DFT results

CaBi2ZrO6 in R3 / r2SCAN meta-GGA / formation enthalpy: -2.43 eV/atom
PuGaSn in P6/mmm / DFT (PBEsol) / formation enthalpy: -0.35 eV/atom
Y3CoTe in P2_1/m / DFT (PBEsol) / density of states within about 0.2 eV of the Fermi energy: 0.815 states/eV per atom
GeS in Pmma / r2SCAN+D3(BJ) / reflectivity at 589 nm: 16.84 % / refractive index at 589 nm: 2.356 / extinction coefficient at 589 nm: 0.263 / refractive index at 193 nm: 2.119 / extinction coefficient at 193 nm: 2.283 [experimental value: GeS (Pnma): refractive index = 3.48 (at 589 nm)]
Hf2FeSi in Cmcm / r2SCAN meta-GGA / density of states within about 0.2 eV of the Fermi energy: 0.451 states/eV per atom / spin polarization near the Fermi level: 6.47 % / largest atomic spin magnetic moment: 1.412 μ_B
In4Se5S3 in Cm, Cm order with 33% unlike pairs / MACE-MPA-0+D3(BJ) (machine-learned potential) / formation enthalpy: -0.43 eV/atom
Na4LiI5 in R-3m / SevenNet-l3i5 (machine-learned potential) / cell volume per atom: 33.2 Å³ per atom
Ga3AlAs4 in P3m1 / DFT-LDA / cell volume per atom: 22.2 Å³ per atom
C6H8I2N2Ni in P2/c / r2SCAN+rVV10 / average I-site bond length (3 nearest neighbors): 2.665 angstrom
CeRu2CP in Cmcm, ε_biax = +2.25% in the (001) plane / r2SCAN meta-GGA / lattice parameter along the a axis: 3.948 angstrom / cell parameter along the b axis: 11.28 angstrom / lattice constant c: 6.909 angstrom / mass density: 8.316 g/cm³ / mean nearest-neighbor separation: 2.153 angstrom / minimum distance from Ce to its nearest neighbors: 2.685 angstrom [experimental value: CeRu2CP (Cmcm): a = 3.89 Å (on the paper's own axes)]
Ca3NiMnO6 in R-3c / r2SCAN meta-GGA (remark: not the ground state) / cell volume per atom: 11.5 Å³ per atom
SrCu2O3 in Cmmm, -1.5% uniaxial strain parallel to [001] / r2SCAN meta-GGA / lattice parameter along the a axis: 3.935 angstrom / cell parameter along the b axis: 11.53 angstrom / lattice constant c: 3.463 angstrom / mass density: 5.555 g/cm³ / mean nearest-neighbor separation: 2.017 angstrom / minimum distance from Cu to its nearest neighbors: 1.894 angstrom [experimental value: SrCu2O3 (Cmmm): a = 3.93 Å (290 K, powder X-ray diffraction, on the paper's own axes)]
Au4In3Sb in Cmmm / DFT (PBEsol) / cell volume per atom: 22.2 Å³ per atom
Ru6CoNi3 in P4mm, ε_biax = -3.6% in the (001) plane / PET-OMat-S (machine-learned potential) / energy difference ΔE with respect to the unstrained lattice: 39.65 meV atom⁻¹ / ⟨σ_∥⟩ (tension positive): -15.21 GPa
ZrMnNi6 in P4/mmm / r2SCAN meta-GGA / magnetic moment per atom: 0.68 μB/atom
HfFeAl5 in P4/mmm / rVV10 (remark: doubtful: the average over energy may be far from the value at the Fermi level itself, and can even change the other way) / density of states within about 0.2 eV of the Fermi energy: 0.391 states/eV per atom